Calculated properties

compound & space group & case & experiment & functional & remark & result \\
\hline
In3AsSb2 & P3m1 & Mg atom occupying an In lattice site (Mg_In) (next to 1 As and 3 Sb), 1 in 12 & - & MACE-MPA-0 (machine-learned potential) & - & substitution energy -0.29 eV \\
chalcopyrite CdSnP2(110) surface & - & 4.2 Å film & - & r²SCAN & - & mean distance to the nearest neighbour 2.454 Å; distance between the film's outermost nuclei 2.965 Å; shortest distance between two atoms 2.425 Å \\
arsenopyrite FeAsS & - & - & - & LDA & - & shortest distance between two atoms 2.147 Å \\
GaGeTe & R-3m & two-dimensional crystal, 2 layers & - & r2SCAN+D3(BJ) & - & ionization energy 4.85 eV \\
OsRu3B8 & Amm2 & neutral Ru-site vacancy (V_Ru) (site 2 of 2), 36-atom cell & - & r²SCAN & - & density of states within about 0.4 eV of the Fermi level 0.193 states/eV per atom \\
Au4Ag & - & (001) slab, about 7 Å thick ({110} on the underlying cubic axes), with Li for the outermost Au & - & GGA-PBE & - & work function 2.90 eV \\
CsCl-type YRh & - & - & volume = 19.77 Å³/atom (diffraction) & GGA-PBEsol & - & volume 19.3 Å³ per atom \\
MoGeSi & I4mm & W atom occupying a Mo lattice site (W_Mo), 1 in 9 & - & TPSS & - & density of states within about 0.4 eV of the Fermi level 0.167 states/eV per atom \\
CaMgSi & Pnma & - & volume = 22.93 Å³/atom (296 K, diffraction) & PET-OMAD-S (machine-learned potential) & - & volume 22.3 Å³ per atom \\
PdNiGeSi & Pmm2 & (110) surface, 9.3 Å film & - & GGA-PBE & - & work function 4.51 eV \\
Hf4TiC5 & C2/m & - & - & PET-MAD-S 1.6 (machine-learned potential) & - & bulk modulus 221 GPa \\
Ag2CuAl2 & Immm & (001) surface, 20.4 Å film & - & revPBE+D3(BJ) & doubtful: it includes the strain energy of another functional's geometry & surface energy 2.07 J/m² \\